formula, symmetry, case, method, result, expt.
(001)-oriented NbTa2Ge3Si3 surface, C2, slab thickness = 13.4 Å, LDA, density of states N(E) averaged over approximately E_F ± 0.2 eV 0.657 states/eV per atom, -
stishovite (SiO2), -, "neutral interstitial fluorine, 24-atom host supercell", PBE+D3, theoretical largest gap near E_F 3.498 eV; theoretical gap between the highest occupied and lowest unoccupied levels 1.194 eV, "undoped SiO2 (P42/mnm): optical gap = 8.75 eV (single crystal, 290 K, optical absorption threshold)"